Computed values

| Formula | Symmetry | Case | Method | Remark | Result | experiment |
|---|---|---|---|---|---|---|
| InGa5N6 | No. 8 | neutral In_{Ga} (site 5 of 5), 36-atom cell, from the pure elements | MACE-MPA-0 (machine-learned potential) | - | defect formation enthalpy ΔH_f 1.4 eV | - |
| CsH2PO4 | No. 11 | - | r2SCAN+D4 | - | mean atomic volume 14 A^3/atom | volume = 14.67 Å³/atom (diffraction) |
| TaNb3CN3 | Pmm2 | O substituting for N (next to 2 Nb and 4 Ta), 16.7% O | GGA-PBEsol | - | a-axis lattice constant 2.871 angstrom; lattice parameter b 2.953 angstrom; lattice constant c 10.21 angstrom; average distance from the dopant site to its 6 nearest neighbors 2.245 angstrom; relative change in volume per atom 0.264 % | - |
| Ga2AlP2As | No. 156 | - | SevenNet-0 (machine-learned potential) | - | formation energy from the elements -0.5 eV per atom | - |
| LiInTaNbN4 | No. 22 | - | r²SCAN | doubtful: it includes the strain energy of another functional's geometry | mixing enthalpy with respect to I-4m2 LiInTa2N4 and I-4m2 LiInNb2N4 -7.765 meV/atom | - |
| CaZrO3 | P3m1 | (11-20) surface, 5.3 Å film | HSE06@PBE | - | electron affinity χ 1.4 eV | - |
| SnSiO4 | Cmmm | (010) surface, 6.5 Å film | GGA-PBE | - | surface energy per unit area 0.9 J m⁻² | - |
| zinc-blende GeC | No. 216 | - | GFN1-xTB (tight binding) | - | incompressibility 159 GPa | - |
| silver subfluoride (Ag2F) | No. 164 | (11-20) surface plane, 5.9 Å film | GGA-PBEsol | - | WF 4.8 eV | - |
| ordered W0.5Mo0.5Si2 | - | (100) slab, about 8 Å thick ({001} on the underlying tetragonal axes) | optB86b-vdW | - | calculated E_g 0.0 eV | - |
| Si5C3Ge2 | No. 5 | - | HSE | - | calculated E_g 1.2 eV | - |
| TiW | No. 11 | - | GGA-PBE | - | minimum distance between any two atoms 2.703 angstrom | - |
| Co3NiFe4 | No. 229 | neutral V_{Ni}, 32-atom cell | GGA-PBE | - | DOS within ~0.4 eV of E_F 0.806 states/eV per atom; spin polarization around the Fermi energy -60.98 %; cell spin magnetic moment 67.48 μ_B; maximum spin magnetic moment on a single atom 2.838 μ_B | - |
| α-NaH2N | No. 70 | - | r²SCAN | - | mean atomic volume 11 A^3/atom | volume = 11.79 Å³/atom (diffraction) |
| ordered Si0.5Sn0.5 | No. 166 | - | revTPSS | - | calculated lowest direct band-gap energy E_dir 0.573 eV | - |
| CoNi2Si3Ge3 | No. 44 | - | MACE-MPA-0 (machine-learned potential) | - | incompressibility 138 GPa | - |